[r2SCAN] Hf₃PtCu₂ (space group P-3m1): calculated energy band gap = 0.00 eV
[HSE06] Li₃Nd₃W₂O₁₂ (space group Ia-3d) (remark: 4f levels left out): calculated energy band gap = 4.80 eV
[HSE06] Zn₃MnS₄ (space group P-43m): calculated energy band gap = 3.19 eV
[HSE06] NaCaSb (space group P-62m): calculated energy band gap = 1.51 eV
[GW (G0W0@r2SCAN)] Bi₃InSe₆ (space group R3m): calculated energy band gap = 1.05 eV; vs experiment: Bi1.5In0.5Se3 (alloy, R-3m): band gap 0.6 eV (film, optical)
[r2SCAN] RhHg₂ (space group P4/mmm): calculated energy band gap = 0.00 eV
[r2SCAN] Rh₇Pt₃ (space group C2/m): calculated energy band gap = 0.00 eV
[HSE06] CaBi₂PuO₈ (space group Cmmm): calculated energy band gap = 0.00 eV
[HSE06] Cu₂CdSiTe₂S₂ (space group Fmm2): calculated energy band gap = 1.17 eV
[HSE06] BaRh₂BiSb (space group P2₁/m): calculated energy band gap = 0.00 eV
[HSE06] Fe₆NiP₄ (space group P-6m2): calculated energy band gap = 0.00 eV
[HSE06] K₃TiF₆ (space group P-1): calculated energy band gap = 3.38 eV
[HSE06] CaTaSbO6 (space group P-31c): calculated energy band gap = 4.88 eV
[HSE06] Hg2TaV2S6 (space group P-1): calculated energy band gap = 0.00 eV
[r2SCAN+U] CsTl₂CeBr₆ (space group P2₁/c): calculated energy band gap = 2.15 eV
[r2SCAN] Cr₂FeIr (space group Pmmm): calculated energy band gap = 0.00 eV
[HSE06] LiCaVF₆ (space group P312): calculated energy band gap = 3.71 eV
[HSE06] FrAgGeO₃ (space group C2/m): calculated energy band gap = 3.10 eV
[HSE06] NbP₂O₇ (space group Pca2₁): calculated energy band gap = 1.77 eV
[HSE06] Cs₃Y₂ZrTe₆ (space group C2/m): calculated energy band gap = 0.53 eV
[HSE06] SrTiO3 (space group Imma): calculated energy band gap = 3.38 eV; vs experiment: SrTiO3 (perovskite): band gap 3.2 eV (approximate value)
[r2SCAN] MnPtSi (space group Pnma): calculated energy band gap = 0.00 eV
[HSE06] Mg₄N₂S (space group Cmcm): calculated energy band gap = 2.46 eV
[HSE06] BaAu₄In₂ (space group I4/mcm): calculated energy band gap = 0.00 eV